La1 O1 Sc1 Se2 (P4/nmm, no. 129); MACE-MPA-0 (machine-learned potential); C44 25.20 GPa; ν (Hill average) 0.297; polycrystalline P-wave velocity 4.724 km/s; polycrystalline shear wave velocity 2.539 km/s; Debye temperature (elastic) 300.0 K
Cr2 N4 Ti3 (C2/m, no. 12), under an applied pressure of 4 GPa; r²SCAN; Debye temperature (elastic) 849.0 K
VCo (Pm-3m); DFT-LDA; net magnetic moment μ 0.8 Bohr magnetons per atom
Co1 Ge1 Zr2 (P21/m, no. 11); vdW-DF-C09; DOS near EF (about ±0.2 eV) 0.964 states/eV per atom
La3RuSn (Pm-3m), at 2 GPa; HSE; calculated VBM–CBM gap 0.0 eV
Co2 Cu1 Ta3 (P4/mmm, no. 123); EAM (force field) (remark: doubtful: it relaxed to a cell whose proportions differ from the given one's by over 8%); cell volume per atom 14 Å3/atom
Hg3 Se2 Sn1 Te2 (Cmm2, no. 35); GGA-PBEsol; K0 29 GPa
Al1 W3 (P4/mmm, no. 123); HSE; calculated VBM–CBM gap 0.0 eV
B12 Lu1 (Fm-3m, no. 225), in the NpB12 lattice; r²SCAN; calculated VBM–CBM gap 0.0 eV [expt.: unstrained B12 Lu1 (Fm-3m): band gap = 0 eV (a metal, no gap)]
C8H24In2N2 (P21/c, no. 14), in the C8H24Al2N2 lattice; HSE06+D3; average nearest-neighbor distance 1.217 Å; avg. NN distance at the In site (2 neighbors) 1.716 Å
SrCaCo8Sn4 (I422); TPSS (remark: doubtful: it includes the strain energy of another functional's geometry); E_form -0.1 eV/atom
Au2 Cu2 In3 (C2/m, no. 12); GGA-PBEsol (remark: without LO-TO splitting); ω_max(Γ) 195 1/cm